{"formula": "CsBeAsO4", "sg": "Pna2_1", "xc": "r²SCAN0", "magnetic moment [μB/atom]": 0.00}
{"formula": "PdF2", "sg": "Pbcn", "xc": "r2SCAN", "volume [Å³/atom]": 13.8, "experiment": "PdF2 (P42/mnm): volume = 13.64 Å³/atom (diffraction)"}
{"formula": "CoB", "sg": "P2_13", "xc": "PBE", "formation energy [eV/atom]": -0.12}
{"formula": "monoclinic Rb2MoO4", "xc": "G0W0 from r²SCAN, before the exciton", "computed band gap by G0W0, before the exciton [eV]": 7.46}
{"formula": "CsTlHfO3", "sg": "Cmcm", "xc": "an optimally tuned hybrid (PBE-based)", "tuned share of exact exchange at short range [%]": 25.2, "spread of the Wannier function that it's tuned on [Å²]": 1.43}
{"formula": "CsTaF6", "sg": "R-3", "xc": "HSE06", "computed band gap [eV]": 8.67}
{"formula": "KBaNbTcO6", "sg": "F-43m", "xc": "r2SCAN", "formation energy [eV/atom]": -2.60}
{"formula": "Cs4CdNi3F12", "sg": "R-3m", "xc": "PBE", "density [g/cm³]": 4.96, "energy above competing phases [meV/atom]": 3, "cohesive energy [eV/atom]": 3.83}
{"formula": "WBeB", "sg": "P6_3/mmc", "xc": "PBE", "shear modulus [GPa]": 214.6, "Young's modulus [GPa]": 511}
{"formula": "AlPS4", "sg": "P222", "xc": "r2SCAN", "formation energy [eV/atom]": -0.69}
{"formula": "Fe4Mo3O13", "sg": "P1", "xc": "r²SCAN+U", "magnetic moment [μB/atom]": 0.40}
{"formula": "CsAgF6", "sg": "R-3", "xc": "r2SCAN", "density [g/cm³]": 4.21, "energy above competing phases [meV/atom]": -40, "cohesive energy [eV/atom]": 2.63}
{"formula": "Rb2MgCl2F2", "sg": "I4/mmm", "xc": "r²SCAN+rVV10", "formation energy [eV/atom]": -2.85}
{"formula": "MnV5O6", "sg": "C2/m", "xc": "PBE+U", "remark": "the magnetic order is undecided", "largest atomic moment [μB]": 4.23, "magnetisation [T]": 0.00, "lead of parallel spins over the best other order [meV per magnetic atom]": -220}
{"formula": "NaCuS", "sg": "Pnma", "xc": "HSE06", "magnetic moment [μB/atom]": 0.00}
{"formula": "Ta6MnNi2", "sg": "I4/mcm", "xc": "r2SCAN", "magnetic moment [μB/atom]": 0.00}
{"formula": "CaLu2O4", "sg": "R3m", "xc": "HSE06", "computed least direct gap [eV]": 5.36}
{"formula": "Ac2SiI2", "sg": "R-3m", "xc": "r²SCAN+D4", "volume [Å³/atom]": 41.1}
{"formula": "La2N", "sg": "R-3m", "xc": "r2SCAN", "density [g/cm³]": 6.07, "cohesive energy [eV/atom]": 5.23, "states at Fermi level [per eV per atom]": 0.479}
{"formula": "TlTaO3", "sg": "Fd-3m", "xc": "PBE", "density [g/cm³]": 9.24, "energy above competing phases [meV/atom]": -60, "cohesive energy [eV/atom]": 6.16}
{"formula": "Cr4Pt3Ge", "sg": "I4/mmm", "xc": "PBE", "volume [Å³/atom]": 14.3}
{"formula": "Ag3SI", "sg": "R3", "xc": "HSE06+D3", "volume [Å³/atom]": 22.3, "experiment": "volume = 23.27 Å³/atom (diffraction)"}
{"formula": "Co4Fe5Ge3O16", "sg": "Cm", "xc": "r2SCAN", "density [g/cm³]": 5.62, "energy above competing phases [meV/atom]": 31, "cohesive energy [eV/atom]": 5.07}
{"formula": "LuPS", "sg": "Pnma", "xc": "r2SCAN", "shear modulus [GPa]": 69, "Young's modulus [GPa]": 168}
{"formula": "ScInO3", "sg": "R-3", "case": "start: r²SCAN", "xc": "GW (G0W0 from r²SCAN)", "computed band gap [eV]": 5.26}
{"formula": "full-Heusler Ni2TiIn", "xc": "r2SCAN", "density [g/cm³]": 8.33, "energy above competing phases [meV/atom]": 22, "cohesive energy [eV/atom]": 4.47, "states at Fermi level [per eV per atom]": 0.87}
{"formula": "Te3Cl2", "sg": "P2_1/c", "xc": "r²SCAN+rVV10", "density [g/cm³]": 4.88, "energy above competing phases [meV/atom]": -18, "cohesive energy [eV/atom]": 2.45, "experiment": "density = 4.9 g/cm³ (pycnometry)"}
{"formula": "NaLiO6", "sg": "I-42d", "xc": "r2SCAN", "volume [Å³/atom]": 12.1}
{"formula": "Cd2OS", "sg": "C222", "xc": "HSE06", "computed least direct gap [eV]": 1.23, "density [g/cm³]": 5.57, "energy above competing phases [meV/atom]": 56}
{"formula": "NdCuW2O8", "sg": "P-1", "xc": "HSE06", "remark": "4f levels left out", "computed band gap [eV]": 2.65}
{"formula": "Mn2CuAl", "sg": "P4/nmm", "xc": "r²SCAN+rVV10", "largest atomic moment [μB]": 3.69, "magnetisation [T]": 0.15, "size of the spin polarisation at Fermi level [%]": 37, "lead of parallel spins over the best other order [meV per magnetic atom]": -89}
{"formula": "Ba2NiSi3", "sg": "P-62m", "xc": "PBE", "magnetic moment [μB/atom]": 0.00}